DFT results

Calculations on tetragonal Mg₂TiMnO₆ [P4/mmm] with SevenNet-l3i5 (machine-learned potential) (remark: not the ground state; without LO-TO splitting) yield a top optical phonon of 780 cm-1.
With PET-MAD-S 1.6+D3(BJ) (machine-learned potential), we obtain for trigonal Te [P3221] (-0.8% biaxial strain in the (0001) plane) (remark: without LO-TO splitting) a top optical phonon of 135 cm-1. When unstrained Te (P3221) is measured, the highest zone-centre phonon is 141 cm⁻¹ (Raman at room temperature).
With PET-OMat-S (machine-learned potential), we obtain for cubic Re₃SnC [Pm-3m] (remark: without LO-TO splitting) a top optical phonon of 575 cm-1.
With SevenNet-0+D3(BJ) (machine-learned potential), we obtain for trigonal WSeTe [P-3m1] ((0001) plane strained biaxially by +1%) (remark: without LO-TO splitting) a top optical phonon of 238 cm-1.
With PET-OMAD-S (machine-learned potential), we obtain for SiGe [P-3m1] (+4.5% biaxial strain in the (0001) plane) (remark: without LO-TO splitting) a top optical phonon of 427 cm-1. In experiments on Si0.5Ge0.5 (diamond-type random alloy, Fd-3m), the highest zone-centre phonon is 490 cm⁻¹ (film, 300 K, Raman scattering).
Calculations on CuGaAsF [I212121] with PET-MAD-S 1.6 (machine-learned potential) (remark: without LO-TO splitting) yield a top optical phonon of 419 cm-1.
Calculations on tetragonal BaAl₄ [I4/mmm] with RPBE (remark: without LO-TO splitting) yield a top optical phonon of 322 cm-1.
With SevenNet-0 (machine-learned potential), we obtain for monoclinic K₄AgAuBiSb [Cm] (remark: without LO-TO splitting) a top optical phonon of 170 cm-1.
With PET-OMAD-S (machine-learned potential), we obtain for rhombohedral ordered Ge₀.₁Si₀.₉ [R3m] (remark: without LO-TO splitting) a top optical phonon of 500 cm-1.
With DFT (r2SCAN), we obtain for MgZn [P-6m2] (-0.75% biaxial strain in the (0001) plane) (remark: without LO-TO splitting) a top optical phonon of 264 cm-1.
With PET-OMat-S (machine-learned potential), we obtain for MoCr3O8 [P2/m] (remark: without LO-TO splitting) a top optical phonon of 647 cm-1.
Calculations on HfGeSiO6 [P2] with SevenNet-l3i5 (machine-learned potential) (remark: without LO-TO splitting) yield a top optical phonon of 1055 cm-1.
Calculations on cubic TiTaRu₂ [Fm-3m] (under an applied pressure of 3 GPa) with revPBE (remark: without LO-TO splitting) yield a top optical phonon of 221 cm-1.
With DFT-PBEsol, we obtain for half-Heusler lithium zinc phosphide (remark: without LO-TO splitting) a top optical phonon of 380 cm-1. Experimentally, it has a highest zone-centre phonon of 363 cm⁻¹ (Raman scattering).
With DFT (LDA), we obtain for BaSnSO6 [F-43m] (remark: without LO-TO splitting) a top optical phonon of 743 cm-1.
Calculations on half-Heusler ScPtSb with MACE-MPA-0 (machine-learned potential) (remark: without LO-TO splitting) yield a top optical phonon of 198 cm-1.